crystal & symmetry & method & result & lab value \\
\hline
Ba2MgAg7 & P-4m2 & r²SCAN & plasma frequency 4.38 eV; rms Fermi velocity 6.80 ×10⁵ m/s; resistivity times mean free path 18.9 ×10⁻¹⁶ Ω m²; lowest plasma frequency 3.97 eV; highest plasma frequency 4.57 eV; resistivity times mean free path along best axis 17.5 ×10⁻¹⁶ Ω m² & - \\
Ni2Mo3O8 & P6_3mc & r2SCAN+U & largest spin moment within a sphere 1.70 μB; best other order less best altermagnet -1.2 meV per magnetic atom & ordered moment 1.47 μB (hexagonal, polar honeycomb M2Mo3O8 type, single crystal, for Ni, 2 K, single-crystal neutron diffraction) \\
Ti3InO & Pm-3m & r²SCAN & mean Bader charge (Ti) 1.05 e; mean Bader charge (In) -1.58 e; mean Bader charge (O) -1.57 e & - \\
Ag3PtCl2F6 & C2/m & r²SCAN & volume 16.6 Å³/atom & - \\
Ca4Sb3 & Pbam & r2SCAN+rVV10 & theoretical band gap 0.37 eV & - \\
RhCu5Zn6 & Cmmm & r²SCAN & field gradient Vzz (Rh) -2.16 ×10²¹ V/m²; field gradient's asymmetry (Rh) 0.70 & - \\
Ba2Cr3As2O2 & I4/mmm & r²SCAN & bulk modulus 73 GPa & - \\
CePdAl & P-62m & r²SCAN & interband ε2 (0.5 eV) 71; interband ε2 (0.75 eV) 45; interband ε2 (1 eV) 33; interband ε2 (1.25 eV) 31; interband ε2 (1.5 eV) 27; interband ε2 (2 eV) 19 & - \\
BaPt3P & P4/nmm & r²SCAN & reflectance (450 nm) 46 %; reflectance (550 nm) 52 %; reflectance (633 nm) 53 %; reflectance (650 nm) 53 % & - \\
Cu2ZnGeSe2S2 & Pmn2_1 & r²SCAN & electrons per atom (filled shells, Ge 4p) 2.2; electrons per atom (filled shells, Se 4p) 4.7; band centre from the valence band top (filled shells, Se 4p) -3.78 eV; electrons per atom (filled shells, S 3p) 4.8; band centre from the valence band top (filled shells, S 3p) -4.41 eV & - \\
Cs2Bi2Al2O7 & P-3m1 & r²SCAN & mean electron effective mass 0.77 m_e & - \\
Ge(NH3)2F4 & P2_1/c & r2SCAN + spin-orbit coupling & r2SCAN gap with the coupling 6.76 eV & - \\
KTlRuBr6 & P-31c & r2SCAN+rVV10 & band centre from the valence band top (filled shells, Ru 4d) -1.74 eV; electrons per atom (filled shells, Br 4p) 5.3; band centre from the valence band top (filled shells, Br 4p) -2.85 eV & - \\
CeGdAs & I4/mmm & r²SCAN & mean Bader basin volume (Ce) 23.2 Å³; mean Bader basin volume (Gd) 20.4 Å³; mean Bader basin volume (As) 30.2 Å³ & - \\
ScTi2NiCu2Al3 & Amm2 & r²SCAN & states at the Fermi level per eV per atom of its element (Sc 3d) 0.78; states at the Fermi level per eV per atom of its element (Ti 3d) 1.25; states at the Fermi level per eV per atom of its element (Ni 3d) 0.28; states at the Fermi level per eV per atom of its element (Cu 3d) 0.14; states at the Fermi level per eV per atom of its element (Al 3p) 0.33 & - \\
BaZrGe2O7 & C2 & r²SCAN & electrons per atom (filled shells, Ge 4p) 1.0; band centre from the valence band top (filled shells, Ge 4p) -3.79 eV; electrons per atom (filled shells, O 2p) 5.1; band centre from the valence band top (filled shells, O 2p) -2.02 eV & - \\